First-principles data

According to DFT (r2SCAN), LiScAuAl (F-43m, No. 216) has an average electron effective mass of 0.80 mₑ. At the DFT-PBEsol level, Ba4SbBr5 (C2/m, No. 12) (remark: doubtful) shows a harmonic mean of the directional hole effective masses of 1.549 mₑ. According to DFT-PBEsol, a Ga-for-Zn substitution (Ga_Zn) in Ra2ZnTeO6 (Fm-3m, No. 225) (on 1 of 4 sublattice sites) has a ΔE_sub of -0.52 eV. At the DFT (r2SCAN) level, Hg3Se2Te (Cc, No. 9) shows a unit cell dimension a of 7.716 angstrom, a lattice parameter b of 13.43 angstrom and a lattice parameter c of 7.711 angstrom. According to vdW-DF-cx+U+SOC, a Nb-for-Zn substitution (Nb_Zn) in zinc(II) oxide (on 1 of 18 sublattice sites) (remark: doubtful: the moment doesn't fit the electron count, so bands are partly filled on this k-mesh) has a theoretical largest gap near E_F of 1.619 eV and a theoretical energy of the lowest unoccupied state relative to the highest occupied state of 0.000 eV. In the lab, undoped ZnO (P63mc) shows a band gap of 3.37 eV (powder, 10 K, photoluminescence). At the evGW0@r2SCAN level, an Ir-for-As substitution (Ir_As) in enargite Cu3AsS4 (on 1 of 4 sublattice sites) shows a theoretical largest gap near E_F of 0.454 eV and a theoretical energy of the lowest unoccupied state relative to the highest occupied state of 0.454 eV. When undoped Cu3AsS4 (Pmn21) is measured, the band gap is 1.24 eV. At the DFT (r2SCAN) level, a neutral Hf vacancy in Y2HfZrN4 (P2/m) (64-atom cell) shows a mean radial shift ⟨Δr⟩ of the defect's first neighbours (negative if inward) of 0.158 angstrom and a max. displacement of host atoms of 0.167 angstrom. According to BEEF-vdW, a neutral vacant Co site (Va_Co) in TiRuCoGe (F-43m, No. 216) (32-site supercell) has a DOS near E_F (about ±0.4 eV) of 0.474 states/eV per atom, a spin polarisation near the Fermi level of 56.11 %, a M_tot per cell of 5.021 μB and a largest atomic spin magnetic moment of 0.812 μB. According to DFT-PBEsol, a (001)-oriented surface of WPtAu (P4/nmm, No. 129) (slab thickness = 12.3 Å) has a γ_surf of 0.99 J m-2. According to PBE0, Ba3Si6N2O12 (P-3) has a theoretical largest gap near E_F of 7.090 eV and a theoretical energy of the lowest unoccupied state relative to the highest occupied state of 7.090 eV. In experiments on Ba3Si6N2O12 (P-3), the optical gap is 5.25 eV (powder, Tauc plot with exponent 1/2, diffuse reflectance). According to PBEsol+SOC, Ga substituting for Zn (4-fold site) in Zn2TiO4 (Imma) (1 in 8) (remark: doubtful) has a M_tot per cell of 0.249 μB, a largest atomic spin magnetic moment of 0.069 μB and a largest orbital moment magnitude on any atom of 0.001 μB. At the DFT-PBEsol level, InGa4P4Sb (Imm2) (remark: doubtful: the gap is so narrow that the bands may be crossed or inverted) shows a theoretical minimum direct band gap of 0.099 eV. At the hybrid DFT (HSE06) level, a neutral native P interstitial (P_i) in NaInP (C2/m, No. 12) (36-site supercell) shows a theoretical largest gap near E_F of 0.670 eV and a theoretical energy of the lowest unoccupied state relative to the highest occupied state of 0.000 eV. According to hybrid DFT (HSE06), a Te-for-Se substitution (Te_Se) (site 2 of 4) in Li2ZnSnSe4 (Pc, No. 7) (on 1 of 16 sublattice sites) has a ΔE_sub of 0.60 eV. According to DFT (r2SCAN), neutral antisite Sn on the Ag sublattice (Sn_Ag) (site 2 of 2) in Ag2SnSb (P2_1/m, No. 11) (32-atom simulation cell, with respect to the elemental phases) has a formation enthalpy of 0.33 eV. At the rVV10 level, a neutral vacant Se site (Va_Se) in TeSe2 (C2, No. 5) (Te-rich environment, 24 atoms per supercell) shows a formation enthalpy of 1.06 eV. At the SCAN+rVV10 level, a Nb-for-Ti substitution (Nb_Ti) in TiRh3In2 (P4/mmm, No. 123) (on 1 of 4 sublattice sites) shows a DOS near E_F (about ±0.4 eV) of 0.557 states/eV per atom. According to hybrid DFT (HSE06), the (110) surface of Ir4Ni5 (I4/mmm) (16.5 Å film) has a theoretical band gap of 0.00 eV. At the DFT (r2SCAN) level, a neutral vacant Ac site (Va_Ac) in a sheet of AcFBrI (36-site supercell) (remark: doubtful) shows an ionization potential of 6.72 eV. At the hybrid DFT (HSE06) level, a neutral vacant Cu site (Va_Cu) (site 2 of 2) in Cu3AlS4 (I-42m, No. 121) (40-atom simulation cell, with respect to the elemental phases) (remark: doubtful: it includes the strain energy of another functional's geometry) shows a formation enthalpy of 2.35 eV. At the BEEF-vdW level, a Sn-for-Al substitution (Sn_Al) in SrAl2Te4 (Cccm, No. 66) (on 1 of 8 sublattice sites) (remark: doubtful: it includes the strain energy of another functional's geometry) shows a ΔE_sub of 1.25 eV. At the DFT-PBEsol level, a (010)-oriented surface of Pd5Te (C2/m, No. 12) (slab thickness = 4.0 Å) (remark: doubtful) shows a DOS near E_F (about ±0.2 eV) of 1.052 states/eV per atom. At the optB86b-vdW level, Ca3AuIn3Ge2 (P-62m, No. 189) shows a DOS near E_F (about ±0.4 eV) of 0.242 states/eV per atom. At the MVS level, an In-for-Si substitution (In_Si) in titanite-type CaAlSiO4F (on 1 of 4 sublattice sites) shows a M_tot per cell of 1 μB and a largest atomic spin magnetic moment of 0.365 μB.